rock-salt LiCl [Fm-3m], at 5 GPa by PET-OMAD-S (machine-learned potential) -> longitudinal speed of sound in a polycrystal 6.458 km/s, transverse speed of sound in a polycrystal 3.682 km/s, elastic Debye temperature 499.5 K [expt.: LiCl (Fm-3m) at ambient pressure: longitudinal speed of sound 5.26 km/s (298 K), transverse speed of sound 3.058 km/s (298 K), Debye temperature 422 K]
rock-salt lead monosulfide by LDA -> longitudinal speed of sound in a polycrystal 3.742 km/s, transverse speed of sound in a polycrystal 2.092 km/s, elastic Debye temperature 237.4 K [expt.: longitudinal speed of sound 3460 m/s, or 3.46 km/s (NaCl type), transverse speed of sound 2.05 km/s (from the shear modulus and density), Debye temperature 225 K (cubic NaCl, calorimetric, three-dimensional Debye fit, 50 K to room temperature)]
zinc-blende aluminum monophosphide [F4̄3m], -1% biaxial strain in the (001) plane by PBEsol -> longitudinal speed of sound in a polycrystal 7.984 km/s, transverse speed of sound in a polycrystal 4.391 km/s, elastic Debye temperature 534.8 K [expt.: unstrained AlP (F-43m): Debye temperature 687 K (300 K)]
rock-salt yttrium monosulphide [Fm3̄m], at 1.5 GPa by PET-OMAD-S (machine-learned potential) -> longitudinal speed of sound in a polycrystal 5.651 km/s, transverse speed of sound in a polycrystal 2.908 km/s, elastic Debye temperature 357.0 K [expt.: YS (Fm-3m) at ambient pressure: longitudinal speed of sound 5.794 km/s (single crystal, isotropic average of ultrasonic single-crystal elastic constants), transverse speed of sound 3.181 km/s (single crystal, isotropic average of ultrasonic single-crystal elastic constants), Debye temperature 370 K (from elastic constants, calculated from measured sound velocities, sound velocity)]
ordered Sc₀.₅In₀.₅N [R3̄m], +1.2% biaxial strain in the (10-10) plane by PBEsol -> longitudinal speed of sound in a polycrystal 7.012 km/s, transverse speed of sound in a polycrystal 3.982 km/s, elastic Debye temperature 574.8 K
rock-salt zirconium monoboride by PET-OMAD-S (machine-learned potential) -> longitudinal speed of sound in a polycrystal 6.441 km/s, transverse speed of sound in a polycrystal 3.715 km/s, elastic Debye temperature 504.8 K
rock-salt calcium monoselenide [Fm3̄m], +1.2% biaxial strain in the (001) plane by PBEsol -> longitudinal speed of sound in a polycrystal 4.911 km/s, transverse speed of sound in a polycrystal 2.949 km/s, elastic Debye temperature 329.1 K
zinc-blende ZnO, +1.5% biaxial strain in the (001) plane by PBEsol -> longitudinal speed of sound in a polycrystal 5.846 km/s, transverse speed of sound in a polycrystal 2.626 km/s, elastic Debye temperature 386.8 K [expt.: unstrained ZnO (P63mc): transverse speed of sound 2868 m/s (ceramic, conventionally sintered, extrapolated to zero porosity, ultrasonic velocity); unstrained ZnO (wurtzite, P63mc): Debye temperature 416 K (extrapolated to 0 K); unstrained ZnO (zincite, P63mc): longitudinal speed of sound 6.4 km/s]
BeZnS2 [P3m1], -1% uniaxial strain along [0001] by PBEsol -> longitudinal speed of sound in a polycrystal 6.508 km/s, transverse speed of sound in a polycrystal 3.569 km/s, elastic Debye temperature 464.7 K
B20 PtAl [P2₁3], at 2.5 GPa by PET-OMAD-S (machine-learned potential) -> longitudinal speed of sound in a polycrystal 4.775 km/s, transverse speed of sound in a polycrystal 2.404 km/s, elastic Debye temperature 331.3 K
B2 YZn [Pm3̄m] by SevenNet-0 (machine-learned potential) -> longitudinal speed of sound in a polycrystal 3.966 km/s, transverse speed of sound in a polycrystal 1.908 km/s, elastic Debye temperature 224.6 K [expt.: Debye temperature 306.8 K (single crystal, from elastic constants, single-crystal elastic constants)]
B2NP [Pmc21] by PBEsol -> longitudinal speed of sound in a polycrystal 12.77 km/s, transverse speed of sound in a polycrystal 8.213 km/s, elastic Debye temperature 1311 K